Computed values

We ran r2SCAN on ordered W0.5Mo0.5O3 (P2_1) and found that its heat of formation is -2.2 eV atom⁻¹.
We ran PBEsol on Li4InVO6 (Cm) (-1% biaxial strain in the (001) plane) and found that its computed direct gap E_g,dir is 2.564 eV.
We ran PET-OMAD-S+D3(BJ) (machine-learned potential) on Sc6YN7 (R-3m) and found that its volume is 11 Å³ per atom.
We ran PET-OMat-S (machine-learned potential) on fluorite-type CoSi2 (+2% uniaxial strain along [111]) (remark: without LO-TO splitting) and found that its maximum zone-center phonon frequency (no LO-TO splitting) is 341 cm-1.
We ran r2SCAN on CsMnFeF6 (Imma) and found that its maximum spin magnetic moment on a single atom is 4.540 μ_B.
When Co2CuAl (P4/mmm) is calculated with revPBE, the net spin moment is 0.3 μB/atom.
We ran PBE+D3 on S (P3_121) and found that its volume is 26 Å³ per atom. Experiment gives S (Fddd) a volume of 25.32 Å³/atom (diffraction).
When HgBa2Ca2Cu3O8 (P4/mmm) (+1% biaxial strain in the (001) plane) is calculated with PBE, the strain-induced change in total energy is 2.213 meV per atom and the mean in-plane normal stress in the tension-positive convention is 2.483 GPa.
We ran MACE-MPA-0 (machine-learned potential) on SrCaRuO4 (I4mm) and found that its volume is 13 Å³ per atom.
We ran vdW-DF-C09 on InSi2SbO8 (I-4m2) and found that its computed band gap is 0.6 eV.
When gamma-CuBr (F-43m) is calculated with SevenNet-0 (machine-learned potential), the bulk modulus B_0 is 53 GPa. Experiment gives CuBr (F-43m) a bulk modulus of 36.6 GPa (powder, high-pressure neutron diffraction).
We ran r2SCAN on Ni5Cu3Al4 (P3m1) (at 20 GPa) and found that its density of electronic states g(E) within roughly 0.4 eV on either side of the Fermi level is 0.428 states/eV per atom.
We ran HSE06 on ordered Ga0.5Al0.5N (P3m1) (-1% biaxial strain in the (0001) plane) and found that its computed direct gap E_g,dir is 4.191 eV.
We ran PBEsol on Ge5Si7 (Cm) (+1% biaxial strain in the (001) plane, other dimensions held) and found that its harmonic mean of the directional hole effective masses is 0.161 m0.
We ran PBEsol on Ga2NP (Cm) (-1% uniaxial strain along [100]) and found that its density of electronic states g(E) within roughly 0.4 eV on either side of the Fermi level is 0.019 states/eV per atom, its strain-induced change in total energy is 0.844 meV per atom and its uniaxial stress (tension positive) is -1.743 GPa.
When LaCoGa4 (Pmma) is calculated with PBE, the unit cell dimension a is 7.622 Å, the lattice parameter b is 4.095 Å and the unit cell dimension c is 7.038 Å.
We ran PBE+D3(BJ) on NbWS3Se (P3m1) (-1% biaxial strain in the (0001) plane) and found that its strain perpendicular to the (0001) plane is 0.312 %.
We ran rSCAN on Pt3TeSe5 (P31m) and found that its density of electronic states g(E) within roughly 0.2 eV on either side of the Fermi level is 0.241 states/eV per atom.
We ran PBE on wurtzite ZnSe (+0.8% uniaxial strain along [0001]) and found that its unit cell dimension a is 4.043 Å, its unit cell dimension c is 6.705 Å, its mass per unit volume is 5.051 g/cm³, its average nearest-neighbor distance is 2.485 Å, its distance from zinc to the closest atom in its first coordination shell is 2.485 Å and its first-shell Zn bond distance (max.) is 2.500 Å. Experimentally, unstrained ZnSe (wurtzite, P63mc) has a = 3.98, c = 6.53 Å and a density of 5.26 g/cm³ (300 K).
When Au2Ta2P3Cl3 (Amm2) is calculated with LDA, the density of electronic states g(E) within roughly 0.2 eV on either side of the Fermi level is 0.384 states/eV per atom.
We ran PET-MAD-S 1.6 (machine-learned potential) on a two-dimensional (2D) nanosheet of Al2BN3 (+2% biaxial strain in its plane) (remark: without LO-TO splitting) and found that its maximum zone-center phonon frequency (no LO-TO splitting) is 1070 cm-1.
We ran PBEsol on La5LuO9 (R3) and found that its heat of formation is -3.5 eV atom⁻¹.
We ran GW (G₀W₀@PBE) on KAgTa2O6 (R32) and found that its computed direct gap E_g,dir is 3.460 eV.
When Ag3Au3Sn2 (R3m) is calculated with LAK (remark: doubtful: it includes the strain energy of another functional's geometry), the heat of formation is 0.2 eV atom⁻¹.
We ran r2SCAN on Pd2Si (Pnnm) (at 15 GPa) and found that its volume is 13 Å³ per atom. In the lab, Pd2Si (P-62m) at ambient pressure shows a volume of 13.94 Å³/atom (diffraction).
When ordered Mg0.25Zn0.75O (P3m1) (+1.2% biaxial strain in the (11-20) plane) is calculated with rigid-ion Morse (force field), the volume is 12 Å³ per atom.
We ran SevenNet-0 (machine-learned potential) on LuHgSn (F-43m) and found that its volume is 27 Å³ per atom.
When Cd (P6/mmm) is calculated with PBEsol (remark: doubtful), the avg. Fermi velocity v_F is 13.19 10⁵ m/s.
When Au4Cu2Pd3In3 (P3m1) is calculated with r2SCAN, the density of electronic states g(E) within roughly 0.4 eV on either side of the Fermi level is 0.404 states/eV per atom.
We ran PBEsol on rock-salt RbH (Fm-3m) and found that its unit cell dimension a is 5.907 Å, its mass per unit volume is 2.787 g/cm³, its average nearest-neighbor distance is 2.953 Å, its distance from rubidium to the closest atom in its first coordination shell is 2.953 Å and its first-shell Rb bond distance (max.) is 2.953 Å. When RbH (Fm-3m) is measured, a = 6.037 Å (rock salt, X-ray diffraction) and the density is 2.6 g/cm³ (rock salt, direct determination).
We ran PET-OMat-S (machine-learned potential) on ErYAgCd (F-43m) and found that its lowest zone-centre optic mode frequency (negative when imaginary) is 64.84 cm-1.
We ran PBEsol on ordered Zr0.5Ti0.5S2 (I-4m2) and found that its volume is 21 Å³ per atom.